DFT results

the study of doping limits (r2SCAN+rVV10, against HSE06's band edges) predicts that tetragonal Hg2Cd3SeS4 (space group I-4m2) has an n-type Fermi-level limit below E_C of -0.47 eV, a p-type Fermi-level pinning energy above the valence-band maximum of 0.10 eV and a higher of the two doping limits, each measured into the gap from its band edge of 0.10 eV.
band alignment in G0W0 (on r2SCAN's bands) gives the perovskite HoScO3(121) surface (remark: 4f levels left out) a G₀W₀ ionisation potential (IP) of 7.99 eV, a G0W0 electron affinity of 0.75 eV, a G0W0 valence band offset (hole barrier) from rutile TiO2 of -0.18 eV, a lowest carrier injection barrier from rutile-phase TiO2 in one-shot GW of -0.18 eV and a G₀W₀ CBM of the lowest-energy facet referenced to the CBM of rutile TiO2 of 4.03 eV.
HSE06 with spin-orbit coupling gives rhombohedral Sn3GeTe4 (space group R3m) a calculated energy gap of 0.2 eV.
r2SCAN+U gives perovskite MnVO3 a ρ_calc of 5.11 g cm⁻³ and an E_hull (compound itself excluded from the hull) of 57 meV per atom.
hybrid DFT (HSE06) predicts that Mg15OsSi16O48 (space group Cm) has a calculated energy gap of 3.8 eV.
DFT (r2SCAN) gives triclinic La4MgTi3O12 (space group P-1) an equilibrium crystal shape (ECS) elongation of 1.03, an ECS flatness of 1.01, a ⟨γ⟩_Wulff of 1.265 J m⁻², an E_form (5 nm NP) of -3.419 eV atom⁻¹ and an equilibrium morphology sphericity of 0.93.
DFT (r2SCAN) gives trigonal Mg2Rh3Bi (space group P-3m1) a shear modulus of 61 GPa and an E-modulus of 160 GPa.
DFT (r2SCAN) gives the orthorhombic PrOS(311) surface (space group Cmce) a surface energy of 0.8 J m⁻².
hybrid DFT (HSE06) predicts that trigonal CaBe2N2 (space group P-3m1) has a calculated minimum direct energy gap of 4.23 eV.
DFT (r2SCAN) gives orthorhombic Y3Au4Si4 (space group Immm) a net spin moment of 0.0 μB per atom.
the study of adsorption in HSE06 (starting from r2SCAN+rVV10's structures) gives the hexagonal YCu2Ga3(11-21) surface (space group P6/mmm) a HSE06 ΔE_ads(H) of -0.243 eV.
a hybrid's calculation of manganese's light (HSE06 ΔSCF on r2SCAN+U's structure, scaled to measurement) predicts that orthorhombic Ca2Ga2O5 (space group Ima2) has an emission energy E_em of Mn²⁺ of 1.875 eV.
RPA, on RPBE's structures gives the (001) surface of Pd4B (space group C2/c) an E_ads(H) from the RPA of -0.29 eV, a CO adsorption energy E_ads calculated within the random-phase approximation (RPA) of -1.06 eV and a RPA relative adsorption energy E_ad(H) − E_ad(CO) of 0.77 eV.
DFT (r2SCAN) gives orthorhombic LaNiCd (space group Cmcm) a net spin moment of 0.0 μB per atom.
r2SCAN+rVV10 predicts that the orthorhombic PrGeBi(021) surface (space group Cmcm) has a work function of 4.3 eV.
DFT (r2SCAN) gives orthorhombic CaZr2N3 (space group Pnma) a volume of 13 A^3/atom.
DFT (r2SCAN) predicts that the (01-12) surface of Sc8Al7CrF48 (space group R-3) has a surface energy of 0.8 J m⁻².
r2SCAN+rVV10 predicts that the rhombohedral Sr2Te(0001) surface (space group R-3m) has a work function of 3.5 eV.
RPBE predicts that the tetragonal KAlTe2(110) surface (space group I4/mcm) (remark: on (110), next to Al and Te) has a dissociative chemisorption energy of H2 with fragments on neighbouring sites at the RPBE level of 1.02 eV.
DFT (r2SCAN) predicts that the trigonal La7Ti8VSb8O48(11-20) surface (space group P312) (remark: perhaps lowered by a distortion) has a surface energy of 1.7 J m⁻².
r2SCAN+rVV10 gives rhombohedral AuInBi (space group R-3m) an equilibrium crystal shape (ECS) elongation of 1.04, an ECS flatness of 1.71, a surface area fraction of the dominant form on the equilibrium crystal shape of 39 %, a ⟨γ⟩_Wulff of 0.614 J m⁻², an E_form (5 nm NP) of -0.004 eV atom⁻¹ and an equilibrium morphology sphericity of 0.88.
hybrid DFT (HSE06) gives FeGeO3 clinopyroxene (space group C2/c) a formation energy from the elements of -1.7 eV atom⁻¹.
derived from HSE06, and from the study of doping limits (r2SCAN+rVV10, against HSE06's band edges) gives stannite Cu2CdSiTe4 a separation of the n-type and p-type Fermi-level pinning energies of 0.62 eV.
DFT (r2SCAN) gives rhombohedral Ta2NbC2 (space group R-3m) a ρ_calc of 12.43 g cm⁻³, an E_hull (compound itself excluded from the hull) of 11 meV per atom, a cohesive energy of 8.17 eV atom⁻¹ and a N(E_F) of 0.27 per eV per atom.